{"formula": "O1 Te1 Zr1", "sg": "P4/nmm, tetragonal", "xc": "DFT-r2SCAN", "remark": "without LO-TO splitting", "ω_max(Γ) [cm⁻¹]": 546}
{"formula": "K2 Li2 Se4 Ti1", "sg": "C222, orthorhombic", "case": "strained +2.25% in shear between [100] and [001]", "xc": "DFT-PBEsol", "remark": "without LO-TO splitting", "ω_max(Γ) [cm⁻¹]": 448}
{"formula": "alpha-B", "case": "external pressure of 5 GPa", "xc": "DFT-PBEsol", "remark": "without LO-TO splitting", "ω_max(Γ) [cm⁻¹]": 1211}
{"formula": "Re2SSe3", "sg": "P-3m1", "xc": "r²SCAN+rVV10", "remark": "without LO-TO splitting", "ω_max(Γ) [cm⁻¹]": 344}
{"formula": "Cs1 Rb1 S4 Sr1 Th1", "sg": "P2/m, monoclinic", "xc": "DFT-HSE06", "remark": "without LO-TO splitting", "ω_max(Γ) [cm⁻¹]": 290}
{"formula": "ordered AlP0.25Sb0.75", "sg": "I-42m, tetragonal", "xc": "DFT-r2SCAN", "remark": "without LO-TO splitting", "ω_max(Γ) [cm⁻¹]": 388}
{"formula": "Al2 As2 Ga1 P1", "sg": "I-4m2, tetragonal", "xc": "DFT-PBEsol", "remark": "without LO-TO splitting", "ω_max(Γ) [cm⁻¹]": 413}
{"formula": "Ge3 S3 Se2 Sn2", "sg": "R3m, rhombohedral", "case": "external pressure of 2 GPa", "xc": "DFT-PBEsol", "remark": "without LO-TO splitting", "ω_max(Γ) [cm⁻¹]": 249}
{"formula": "C1 In1 Lu1 Ti2", "sg": "P4/mmm, tetragonal", "case": "same cell size and shape as ScTi2InC", "xc": "DFT-HSE06", "remark": "without LO-TO splitting", "ω_max(Γ) [cm⁻¹]": 720}
{"formula": "Li1 Mg1 O4 V1", "sg": "Cmcm, orthorhombic", "xc": "PET-OMAD-S+D3(BJ) (machine-learned potential)", "remark": "without LO-TO splitting", "ω_max(Γ) [cm⁻¹]": 909}
{"formula": "As2 K1 Ta1", "sg": "I-42d, tetragonal", "case": "biaxially strained by +1.6% in the (001) plane, cell otherwise fixed", "xc": "PET-OMat-S (machine-learned potential)", "remark": "without LO-TO splitting", "ω_max(Γ) [cm⁻¹]": 283}
{"formula": "Ru3Zn", "sg": "P-6m2", "case": "+2% biaxial strain in the (10-10) plane, other dimensions held", "xc": "PET-OMat-S (machine-learned potential)", "remark": "without LO-TO splitting", "ω_max(Γ) [cm⁻¹]": 262}
{"formula": "Pd1 Ta2", "sg": "P4/nmm, tetragonal", "xc": "PET-MAD-S 1.6 (machine-learned potential)", "remark": "without LO-TO splitting", "ω_max(Γ) [cm⁻¹]": 176}
{"formula": "Be1 S1 Se3 Zn3", "sg": "P3m1, trigonal", "xc": "DFT-PBEsol", "remark": "without LO-TO splitting", "ω_max(Γ) [cm⁻¹]": 517}
{"formula": "Ag2 Cu1 Pd1", "sg": "I4/mmm, tetragonal", "xc": "DFT-HSE06", "remark": "without LO-TO splitting", "ω_max(Γ) [cm⁻¹]": 190}
{"formula": "Au4 Mg1 Ti1", "sg": "Cmmm, orthorhombic", "xc": "DFT-HSE06", "remark": "without LO-TO splitting", "ω_max(Γ) [cm⁻¹]": 263}
{"formula": "CdCN2", "sg": "I-42d", "xc": "PET-OMAD-S+D3(BJ) (machine-learned potential)", "remark": "doubtful: it relaxed to a cell whose proportions differ from the given one's by over 8%; without LO-TO splitting", "ω_max(Γ) [cm⁻¹]": 2077}
{"formula": "TaPt2", "sg": "I4/mmm", "xc": "DFT (LDA)", "remark": "without LO-TO splitting", "ω_max(Γ) [cm⁻¹]": 181}
{"formula": "Cd1 Mg3 O2 S2", "sg": "C2, monoclinic", "case": "same cell size and shape as Mg3ZnO2S2", "xc": "DFT-r2SCAN", "remark": "without LO-TO splitting", "ω_max(Γ) [cm⁻¹]": 586}
{"formula": "CsLiZnTe2", "sg": "I-4m2", "xc": "DFT-PBEsol", "remark": "without LO-TO splitting", "ω_max(Γ) [cm⁻¹]": 333}
{"formula": "BaSrSbI", "sg": "R3m", "xc": "DFT-PBEsol", "remark": "without LO-TO splitting", "ω_max(Γ) [cm⁻¹]": 125}
{"formula": "Ba2CdWO6", "sg": "I4/m", "case": "at 6 GPa", "xc": "DFT-r2SCAN", "remark": "without LO-TO splitting", "ω_max(Γ) [cm⁻¹]": 866, "measured": "Ba2CdWO6 (Fm-3m) at ambient pressure: highest zone-centre phonon = 845 cm⁻¹ (powder, Raman)"}
{"formula": "wurtzite InP", "sg": "P63mc", "case": "-0.75% uniaxial strain along [1-100]", "xc": "PET-MAD-S 1.6 (machine-learned potential)", "remark": "without LO-TO splitting", "ω_max(Γ) [cm⁻¹]": 324, "measured": "InP (F-43m): highest zone-centre phonon = 304 cm⁻¹ (at room temperature, by Raman scattering, on a single crystal)"}
{"formula": "wurtzite CdSe", "sg": "P63mc", "case": "+2% biaxial strain in the (10-10) plane", "xc": "DFT-PBEsol", "remark": "without LO-TO splitting", "ω_max(Γ) [cm⁻¹]": 176}
{"formula": "NaCl-type InAs", "case": "[110] axis strained uniaxially by -1.5%", "xc": "HISS", "remark": "without LO-TO splitting", "ω_max(Γ) [cm⁻¹]": 115, "measured": "unstrained InAs (F-43m): highest zone-centre phonon = 217 cm⁻¹ (at room temperature, by Raman scattering)"}
{"formula": "rocksalt SrO", "xc": "DFT-PBEsol", "remark": "without LO-TO splitting", "ω_max(Γ) [cm⁻¹]": 203, "measured": "highest zone-centre phonon = 227 cm⁻¹ (infrared dielectric response)"}
{"formula": "Ag1 As1 Cu1 O4", "sg": "I-4, tetragonal", "case": "strained +3% in shear between [100] and [001]", "xc": "SevenNet-0 (machine-learned potential)", "remark": "without LO-TO splitting", "ω_max(Γ) [cm⁻¹]": 692}
{"formula": "Nb1 Ni8", "sg": "I4/mmm, tetragonal", "xc": "DFT-PBEsol", "remark": "without LO-TO splitting", "ω_max(Γ) [cm⁻¹]": 286}
{"formula": "B20 RuGe", "sg": "P2_13, cubic", "xc": "DFT-r2SCAN", "remark": "without LO-TO splitting", "ω_max(Γ) [cm⁻¹]": 299}
{"formula": "Be3 S8 Zn5", "sg": "P3m1, trigonal", "xc": "DFT-PBEsol", "remark": "without LO-TO splitting", "ω_max(Γ) [cm⁻¹]": 622}
{"formula": "Hg4 Se2 Te3 Zn1", "sg": "R3m, rhombohedral", "case": "(11-20) biaxial strain, ε = -3%", "xc": "DFT-r2SCAN", "remark": "without LO-TO splitting", "ω_max(Γ) [cm⁻¹]": 188}
{"formula": "Al1 O4 P1", "sg": "P2_1, monoclinic", "case": "(001) biaxial strain, ε = -1.2%", "xc": "DFT-r2SCAN", "remark": "without LO-TO splitting", "ω_max(Γ) [cm⁻¹]": 1265}